Calculated properties

Task: estimate the PBEsol result for NbCuTe2 (P21/m).
Answer: formation energy -0.35 eV per atom

Task: estimate the PBEsol result for MnGa2Al6 (P-62m) (remark: doubtful).
Answer: density of states within about 0.2 eV of the Fermi level 0.332 states/eV per atom

Task: estimate the PET-OMat-S+D3(BJ) (machine-learned potential) result for In2AlP3 (Imm2) (on the lattice of In2AlAs3) (remark: without LO-TO splitting).
Answer: highest zone-center phonon 362 cm⁻¹

Task: estimate the MACE-MPA-0 (machine-learned potential) result for MoNi2 (P6/mmm).
Answer: shear modulus (Hill average) 92.02 GPa, Young's modulus (Hill average) 246.9 GPa, elastic constant C11 384.9 GPa, elastic constant C12 186.0 GPa, elastic constant C13 162.3 GPa and elastic constant C33 575.6 GPa

Task: estimate the GAM result for BaVO2H (P4/mmm).
Answer: magnetic moment 0.00 μB per atom

Q: What does PET-MAD-S 1.6 (machine-learned potential) give for Mg2Y3 (P4/mmm) (at 4.5 GPa)?
A: The volume is 26.2 Å³ per atom.

Q: What does HSE06 give for NbMnIn (P63/mmc) (remark: doubtful)?
A: The spin polarisation near the Fermi level is 7.02 %.

Q: What does HSE06 give for CdPtPd2 (P4/mmm)?
A: The bulk modulus is 163 GPa.

Q: What does r2SCAN give for AuSbAs (P213) (at 4 GPa) (remark: doubtful)?
A: The refractive index at 589 nm is 3.824 and the extinction coefficient at 589 nm is 3.720.

Task: estimate the r2SCAN result for SrCaFeSnO6 (F-43m).
Answer: magnetic moment 0.40 μB per atom

Task: estimate the MACE-MPA-0 (machine-learned potential) result for CaNiCl4 (I4/mcm).
Answer: elastic constant C44 3.74 GPa, Poisson's ratio (Hill average) 0.406, longitudinal speed of sound in a polycrystal 3.950 km/s, transverse speed of sound in a polycrystal 1.572 km/s and elastic Debye temperature 185.3 K

Q: What does PBEsol give for LaCo (P63/mmc) (-0.5% biaxial strain in the (0001) plane)?
A: The orbital moment of the most magnetic element is 0.028 μB, the energy relative to the unstrained cell is 0.575 meV/atom and the mean in-plane stress, positive in tension is -0.637 GPa.

Q: What does r2SCAN give for ZrAu4 (I4/m) (+2% biaxial strain in the (001) plane)?
A: The lattice constant a is 6.761 Å, the lattice constant c is 3.976 Å, the density is 16.07 g/cm³, the mean distance to the nearest neighbour is 2.862 Å, the shortest distance from Au to its first shell of neighbours is 2.850 Å and the longest distance from Au to its first shell of neighbours is 3.104 Å.

Q: What does SOGGA give for Ag2GeS3 (Cmc21) (-1.2% uniaxial strain along [010])?
A: The calculated smallest direct gap is 0.641 eV.
In the lab, unstrained Ag2GeS3 (Cmc21) shows a smallest direct gap of 2.13 eV (powder, UV-vis diffuse reflectance).

Task: estimate the PBEsol result for Pd2Ni2In2BiSb (Pm).
Answer: volume 18.9 Å³ per atom

Q: What does r2SCAN give for NbRu4Al3 (I4/mmm)?
A: The volume is 13.9 Å³ per atom.

Q: What does optB88-vdW give for ZrTi5Ga2O2 (Amm2) (remark: doubtful: it includes the strain energy of another functional's geometry)?
A: The formation energy is -1.45 eV per atom.

Q: What does GFN1-xTB (tight binding) give for SnGe5 (P21/m) (+1% biaxial strain in the (001) plane)?
A: The energy relative to the unstrained cell is 1.791 meV/atom and the mean in-plane stress, positive in tension is 1.128 GPa.

Task: estimate the r2SCAN result for HgMoO4 (C2/c).
Answer: hole mass (harmonic mean over directions) 1.353 m_e

Task: estimate the MACE-MPA-0 (machine-learned potential) result for Sn2Si3 (Imma).
Answer: volume 25.9 Å³ per atom

Task: estimate the r2SCAN result for SrAg3 (P63/mmc).
Answer: formation energy -0.20 eV per atom

Task: estimate the rVV10 result for C12H24N2S2 (P-1).
Answer: electron effective mass 3.44 electron masses

Task: estimate the EAM (force field) result for beta-TiPt.
Answer: volume 16.7 Å³ per atom
Measurements on it find a volume of 16.26 Å³/atom (diffraction).

Task: estimate the r2SCAN result for Pb2CoTeO6 (R-3) (+1.2% uniaxial strain along [0001]).
Answer: calculated band gap 1.45 eV

Task: estimate the MS2 result for GaAl5P5As (P3m1) (-3.6% biaxial strain in the (0001) plane, other dimensions held).
Answer: hole mass (harmonic mean over directions) 0.412 m_e

Task: estimate the HSE06 result for Ta7Cr (I4/mmm).
Answer: formation energy 0.18 eV per atom

Task: estimate the PET-OMat-S (machine-learned potential) result for Y4As3P (Pm-3m).
Answer: shear modulus (Hill average) 50.40 GPa, Young's modulus (Hill average) 123.7 GPa, elastic constant C11 177.6 GPa, elastic constant C12 24.66 GPa, elastic constant C44 37.91 GPa and Poisson's ratio (Hill average) 0.227

Task: estimate the HSE06+D3(BJ) result for TaMoWReSe8 (Pmm2).
Answer: volume 18.8 Å³ per atom

Task: estimate the r2SCAN result for Mg2AsSb3 (Cmc21).
Answer: formation energy -0.11 eV per atom

Q: What does r2SCAN give for Hf5MoIr4 (P4/mmm)?
A: The bulk modulus is 207 GPa.

Q: What does HSE06+D3(BJ) give for C10H10Br4N2Pt (C2/m) (on the lattice of C10H10Cl4N2Pt)?
A: The calculated smallest direct gap is 1.926 eV.

Q: What does TM give for MgLa2SiO6 (R-3)?
A: The electron effective mass is 0.72 electron masses.